Simulation summary

V$_5$Ge$_3$B (P6$_3$/mcm) by r2SCAN meta-GGA => pressure dependence ∂ν$_i$/∂P of the highest-frequency vibration 3.3 cm-1/GPa, Grueneisen coefficient of the highest-lying vibrational mode 0.72, bulk modulus of elasticity 134 GPa
CeNbO$_4$ (C2/c) by r²SCAN+U (remark: without LO-TO splitting) => highest phonon wavenumber at q = 0 (without LO–TO splitting) 798 cm^-1; vs experimental value: highest zone-centre phonon 801.3 cm⁻¹ (polycrystal, Raman)
27R-SiC, T = 600 K by r2SCAN meta-GGA => third- to second-order force ratio F$_3$/F$_2$ in percent at classical thermal displacements 15, four-phonon share of heat-carrying phonon scattering in per cent 4, wave-like tunneling share of κ$_L$ in percent 1
NaAgZr$_2$F$_{11}$ (P$\bar{1}$) by r²SCAN and HSE06 => strongest infrared line wavenumber 472 cm^-1, intensity of the strongest IR band 1193 km/mol, total integrated IR intensity 5402 km/mol, wavenumber of the highest-lying longitudinal polar phonon 667 cm^-1
huntite-type HoAl$_3$(BO$_3$)$_4$, positive charge carriers (holes) by r²SCAN + SOC (remark: The holes are so heavy that they may hop rather than move in bands, which the calculation assumes) => peak thermoelectric power factor per relaxation time at 300 K 2.8 ×10¹⁰ W/(m K² s), peak thermoelectric power factor per relaxation time at 600 K 4.8 ×10¹⁰ W/(m K² s), peak thermoelectric power factor per relaxation time at 900 K 8.8 ×10¹⁰ W/(m K² s)
Gd$_6$IrO$_{12}$ (R$\bar{3}$) by r2SCAN meta-GGA => Gd RMS displacement per axis at 0 K 0.031 Å, Ir RMS displacement per axis at 0 K 0.026 Å, O RMS displacement per axis at 0 K 0.056 Å
CdAlSbS (R3m), T = 600 K by r²SCAN+rVV10 => frequency at which the normalised accumulated lattice thermal conductivity reaches 50% 36 cm^-1, frequency at which the normalised accumulated lattice thermal conductivity reaches 90% 84 cm^-1
3R-MoTe2 (R3m), electrons by r²SCAN + SOC (remark: The undoped crystal's own electrons and holes change the coefficient by 10 μV/K or more up to 10¹⁹ per cm³ at 900 K, and the second set's often at heavier doping and lower temperature too. Those values hang on the gap, and on giving electrons and holes the same relaxation time. r2SCAN usually makes a gap too narrow. HSE06 gives these bands a gap of 1.18 eV) => Seebeck coefficient at 900 K and a carrier concentration of 1e+18 cm⁻³ -310 μV K⁻¹, Seebeck coefficient at 900 K and a carrier concentration of 1e+19 cm⁻³ -549 μV K⁻¹, Seebeck coefficient at 900 K and a carrier concentration of 1e+20 cm⁻³ -378 μV K⁻¹, Seebeck coefficient at 900 K and a carrier concentration of 1e+21 cm⁻³ -187 μV K⁻¹